{"formula": "ordered Ga0.25In0.75As", "sg": "P2/m", "case": "6 GPa", "xc": "PBEsol", "density of states N(E) averaged over approximately EF ± 0.2 eV [states/eV per atom]": 0.369}
{"formula": "ScCuSn", "sg": "P63mc", "xc": "PBEsol", "softest optical mode frequency at q = 0 (negative if unstable) [cm-1]": 99.42}
{"formula": "Co1 Fe1 Ni2", "sg": "P4/mmm", "case": "(001) in-plane biaxial strain of -2%", "xc": "PBEsol+DMFT", "largest screened d-shell local moment in the paramagnetic phase [μ_B]": 2.316, "largest unscreened (instantaneous) d-shell local moment [μ_B]": 2.622}
{"formula": "HfWSe2Te2", "sg": "P-6m2", "xc": "rVV10", "softest optical mode frequency at q = 0 (negative if unstable) [cm-1]": 17.21}
{"formula": "As1 S3 Zn1", "sg": "C2/m", "xc": "HSE06+D3", "calculated smallest direct gap [eV]": 2.910}
{"formula": "N1 Sc1 Sn1 Zr1", "sg": "P-6m2", "xc": "r2SCAN", "calculated band-gap energy [eV]": 0.00}
{"formula": "ordered W2Al0.75Ga0.25", "sg": "Immm", "xc": "r2SCAN", "volume [Å³ per atom]": 15.5}
{"formula": "C1 Ge13", "sg": "I-4m2", "xc": "rVV10", "remark": "doubtful: it includes the strain energy of another functional's geometry", "E_f [eV atom⁻¹]": 0.23}
{"formula": "Pt2 Y3 Zn1", "sg": "P4/mmm", "xc": "PBEsol", "density of states N(E) averaged over approximately EF ± 0.2 eV [states/eV per atom]": 0.600, "isotropic shear modulus μ (Hill approximation) [GPa]": 41.26, "E_Hill [GPa]": 108.5, "C11 [GPa]": 156.3, "C12 [GPa]": 84.63, "C13 [GPa]": 67.07}
{"formula": "EuOH", "sg": "R-3m", "xc": "PBEsol", "volume [Å³ per atom]": 13.2}
{"formula": "chalcopyrite CuBS2", "xc": "HSE06", "calculated band-gap energy [eV]": 2.79, "experimental value": "band gap 3.61 eV (powder, UV-Vis diffuse reflectance)"}
{"formula": "Ag3 Bi1 S4", "sg": "I-42m", "xc": "HISS", "remark": "doubtful", "calculated smallest direct gap [eV]": 0.810}